Computed values

formula & symmetry & case & functional & remark & volume [Å³ per atom] & observed \\
\hline
RbKP6 & P4/nbm & - & DFT (PBEsol) & - & 30.4 & - \\
Heusler TiNi$_2$Al & - & under biaxial strain of -1.6% in the (001) plane & LAK & - & 12.8 & - \\
intermetallic FeRh$_2$Ga$_3$ & P4/mmm, no. 123 & - & optB86b-vdW & - & 13.0 & - \\
intermetallic IrRu$_5$ & Cmmm, no. 65 & external pressure of 6 GPa & r2SCAN meta-GGA & - & 13.5 & - \\
NaTiSe4 & P21/c & +1% biaxial strain in the (010) plane & r2SCAN+D3(BJ) & - & 24.0 & unstrained NaTiSe4 (P21/c): volume = 23.86 Å³/atom (diffraction) \\
Pb5MgSeTe5 & P3m1 & - & DFT (PBEsol) & - & 31.2 & - \\
magnesium iridium sulfide MgIr$_2$S$_6$ & Cmmm, no. 65 & - & r2SCAN meta-GGA & - & 18.7 & - \\
Al2SSeTe & P1 & P1 order with 52% unlike pairs & DFT (PBEsol) & doubtful: it relaxed to a cell whose proportions differ from the given one's by over 8% & 25.9 & - \\
87R-SiC & - & under biaxial strain of -2.4% in the (11$\bar{2}$0) plane & HSE06 hybrid DFT & - & 9.9 & unstrained SiC (R3m): volume = 10.34 Å³/atom (diffraction) \\
lead cadmium sulfide PbCd$_3$S$_4$ & Pm, no. 6 & - & PET-OMAD-S+D3(BJ) (machine-learned potential) & - & 25.0 & - \\
intermetallic VFe$_6$Ni$_7$ & P4/mmm, no. 123 & - & DFT (PBEsol) & - & 10.8 & - \\
C$_{10}$H$_{12}$As$_2$O$_4$ & P$\bar{1}$, no. 2 & - & rVV10 & - & 10.7 & - \\
iron gallium silicide Fe$_6$GaSi & R$\bar{3}$m, no. 166 & - & DFT (PBEsol) & - & 11.0 & - \\
titanium phosphide Ti$_4$P$_5$ & I4/m, no. 87 & - & r2SCAN meta-GGA & - & 16.7 & - \\
magnesium lanthanum nitride MgLa$_3$N & Pmmm, no. 47 & under biaxial strain of -2% in the (010) plane & r2SCAN meta-GGA & - & 27.4 & - \\
rubidium barium arsenide RbBaAs & P$\bar{6}$2m, no. 189 & - & HSE06 hybrid DFT & - & 37.5 & - \\